According to r2SCAN+rVV10, a thin (111)-oriented layer of In3Y (thickness ~10 Å, Mg replacing the outermost In atoms) (remark: doubtful) has a density of states N(E) averaged over approximately E_F ± 0.2 eV of 0.740 states/eV per atom. At the PBEsol level, TiGeSi in F222, #22 shows a density of states N(E) averaged over approximately E_F ± 0.2 eV of 0.364 states/eV per atom. At the revPBE+U level, a thin (100)-oriented layer of NbTiO4 (thickness ≈ 10 Å, indexed as {110} in the underlying tetragonal cell) shows a density of states N(E) averaged over approximately E_F ± 0.2 eV of 0.310 states/eV per atom. At the PBEsol level, a (110)-oriented surface of rock salt BiSc in Fm-3m, #225 (6.3 Å thick film) shows a density of states N(E) averaged over approximately E_F ± 0.2 eV of 0.652 states/eV per atom. At the RPBE level, a (100)-oriented surface of NbTaC2 in C2/m, #12 (11.1 Å thick film) shows a density of states N(E) averaged over approximately E_F ± 0.2 eV of 0.282 states/eV per atom. At the LDA level, NiTiSi2 in Pmn21, #31 shows a density of states N(E) averaged over approximately E_F ± 0.2 eV of 0.371 states/eV per atom. According to r2SCAN+SOC, AgCuAl2 in P-6m2 has a density of states N(E) averaged over approximately E_F ± 0.2 eV of 0.226 states/eV per atom and an average Fermi velocity of 8.979 10⁵ m/s. At the r2SCAN level, WP2 in Cmc21 shows a density of states N(E) averaged over approximately E_F ± 0.2 eV of 0.165 states/eV per atom. According to PBE+D2, a thin (10-10)-oriented layer of Ru (thickness ~9 Å, Pd replacing the outermost Ru atoms) has a density of states N(E) averaged over approximately E_F ± 0.2 eV of 1.283 states/eV per atom. According to PW91, rock salt NiH (remark: doubtful) has a density of states N(E) averaged over approximately E_F ± 0.2 eV of 0.417 states/eV per atom. At the PBEsol level, a (110)-oriented surface of PtS2 in Pa-3, #205 (10.3 Å thick film) shows a density of states N(E) averaged over approximately E_F ± 0.2 eV of 0.572 states/eV per atom. According to revPBE, a (001)-oriented surface of rock salt GeC in Fm-3m, #225 (4.3 Å thick film) (remark: doubtful) has a density of states N(E) averaged over approximately E_F ± 0.2 eV of 0.549 states/eV per atom. At the PBEsol level, a (100)-oriented surface of Ni2HfSi2 in I4/mmm, #139 (7.5 Å thick film) shows a density of states N(E) averaged over approximately E_F ± 0.2 eV of 0.832 states/eV per atom. At the r2SCAN level, a (0001)-oriented surface of SnMg3 in P63/mmc, #194 (5.2 Å thick film) (remark: doubtful) shows a density of states N(E) averaged over approximately E_F ± 0.2 eV of 0.521 states/eV per atom. According to PBE, CsCl-type DyMg has a density of states N(E) averaged over approximately E_F ± 0.2 eV of 6.915 states/eV per atom, an average Fermi velocity of 0.503 10⁵ m/s, a spin polarization near E_F of -85.84 % and a largest local magnetic moment (spin contribution) of 5.543 Bohr magnetons. As measured, it has an ordered moment of 6 μB (powder, for Dy, neutron diffraction). At the PBE level, a (010)-oriented surface of Nb3TaAsP3 in Cm, #8 (8.4 Å thick film) shows a density of states N(E) averaged over approximately E_F ± 0.2 eV of 0.636 states/eV per atom. According to WC, a thin (001)-oriented layer of Cu5Au (approx. thickness: 13 Å, orientation: {111} (parent cubic basis), substitution: Zn for outermost Cu) (remark: doubtful) has a density of states N(E) averaged over approximately E_F ± 0.2 eV of 0.360 states/eV per atom. At the PBE level, a (010)-oriented surface of NbTa2C3 in Immm, #71 (8.9 Å thick film) (remark: doubtful) shows a density of states N(E) averaged over approximately E_F ± 0.2 eV of 0.278 states/eV per atom. At the PBE level, the (100) surface of PtPdSi2 in Pmn21 (3.6 Å film) shows a density of states N(E) averaged over approximately E_F ± 0.2 eV of 0.649 states/eV per atom. According to PBEsol, the (110) surface of NiAg in Pm-3m (12.7 Å film) has a density of states N(E) averaged over approximately E_F ± 0.2 eV of 1.356 states/eV per atom and a largest local magnetic moment (spin contribution) of 0.483 Bohr magnetons. At the PBE level, a (0001)-oriented surface of hcp Ni (8.0 Å thick film) shows a density of states N(E) averaged over approximately E_F ± 0.2 eV of 1.897 states/eV per atom, a spin polarization near E_F of -82.18 % and a largest local magnetic moment (spin contribution) of 0.714 Bohr magnetons. According to PBE, a (10-10)-oriented surface of Al5W in P6322, #182 (12.6 Å thick film) has a density of states N(E) averaged over approximately E_F ± 0.2 eV of 0.340 states/eV per atom. According to PBEsol, a (110) film of WMo2 (about 9 Å thick, with Nb for the outermost Mo) has a density of states N(E) averaged over approximately E_F ± 0.2 eV of 0.781 states/eV per atom. According to r2SCAN+SOC, a (10-11)-oriented surface of IrPd in R-3m, #166 (7.1 Å thick film) has a density of states N(E) averaged over approximately E_F ± 0.2 eV of 1.267 states/eV per atom.